First-principles data

| Compound | Space group | System | Functional | Atomic volume [A^3/atom] | experiment |
|---|---|---|---|---|---|
| Hf3TiCr2Si4 | Amm2, No. 38 | +1% uniaxial strain along [100] | DFT (r2SCAN) | 16 | - |
| ScFeC2 | Amm2, No. 38 | +0.8% biaxial strain in the (001) plane | MACE-MPA-0 (machine-learned potential) | 11 | - |
| BaAl2In2O7 | P63/m, No. 176 | at 4.5 GPa | r²SCAN+rVV10 | 13 | - |
| PtCu | C2/m, No. 12 | - | DFT (PBEsol) | 13 | - |
| CsUO3Br | P21/m | +3% uniaxial strain along [010] | DFT (r2SCAN) | 25 | - |
| H8Zn3P2O12 | P21/c, No. 14 | - | CHGNet 0.3.0 (machine-learned potential) | 10 | H8Zn3P2O12 (Pnma): volume = 9.72 Å³/atom (diffraction) |
| lead dioxide (PbO2) | Pnma, No. 62 | -1.5% biaxial strain in the (010) plane | DFT (r2SCAN) | 13 | unstrained PbO2 (P42/mnm): volume = 13.88 Å³/atom (diffraction) |
| CsKTi2O12I2 | C2, No. 5 | +1.6% biaxial strain in the (001) plane | hybrid DFT (HSE06) | 17 | - |
| Ti4MnPd3 | P4/mmm | - | DFT (LDA) | 14 | - |
| Zr2B3 | Cmcm, No. 63 | +1% uniaxial strain along [001] | PET-OMAD-S (machine-learned potential) | 11 | - |
| MgTaPt6 | P4/mmm, No. 123 | - | EAM (force field) | 16 | - |
| FeNi4Zn3 | P4/mmm | +2% biaxial strain in the (001) plane | BEEF-vdW | 12 | - |
| C4H10N2O4 | P212121, No. 19 | -1% biaxial strain in the (001) plane | r²SCAN+D3(BJ) | 8 | unstrained C4H10N2O4 (P212121): volume = 8.11 Å³/atom (diffraction) |
| Ba2GaNbO6 | P4/mmm, No. 123 | - | hybrid DFT (HSE06) | 13 | - |
| Sn5C4O | Immm, No. 71 | +1.5% biaxial strain in the (001) plane | MACE-MPA-0 (machine-learned potential) | 14 | - |
| Si2SSe3 | Cm, No. 8 | - | PET-MAD-S 1.6+D3(BJ) (machine-learned potential) | 27 | - |
| Hf4BP3 | Pm-3m | - | DFT (r2SCAN) | 17 | - |
| Ti3GaC | Pm-3m, No. 221 | - | DFT (PBEsol) | 14 | - |
| Ag2CdSiSe4 | I-42m, No. 121 | - | MS0 | 26 | - |
| MgFePdPt | Pmma | Pmma order with 75% unlike pairs | DFT (PBEsol) | 14 | - |
| In2GaSb3 | C2/m, No. 12 | C2/m order | PET-MAD-S 1.6 (machine-learned potential) | 27 | - |
| InGa3N3Sb | Cm, No. 8 | -2.4% biaxial strain in the (001) plane | SevenNet-l3i5 (machine-learned potential) | 19 | - |
| ZnCu2Ag | P4/mmm, No. 123 | - | HSE12s | 14 | - |
| C4HClN2S2 | P21/c, No. 14 | at 1.5 GPa | HSE06+D3(BJ) | 15 | C4HClN2S2 (P21/c) at ambient pressure: volume = 16.40 Å³/atom (100 K, diffraction) |
| Ga5Al3PSb7 | Pmm2, No. 25 | - | DFT (PBEsol) | 28 | - |
| tantalum ditelluride (TaTe2) | R-3m, No. 166 | - | optB88-vdW | 29 | TaTe2 (C2/m): volume = 26.32 Å³/atom (diffraction) |
| CS14 | R-3m | at 2 GPa | HSE06+D3 | 23 | CS14 (R-3m) at ambient pressure: volume = 25.30 Å³/atom (diffraction) |
| Mo4Cu3O12 | Im-3, No. 204 | - | SevenNet-0 (machine-learned potential) | 11 | - |
| Cu2ZnTiS4 | I-4, No. 82 | - | PET-MAD-S 1.6 (machine-learned potential) | 19 | - |
| MgYPd5AsP | P4mm | - | DFT (r2SCAN) | 16 | - |
| B19 WIr | - | - | BEEF-vdW | 15 | volume = 14.78 Å³/atom (diffraction) |
| In5AsAlP7 | R3m, No. 160 | -2% biaxial strain in the (0001) plane | DFT (r2SCAN) | 24 | - |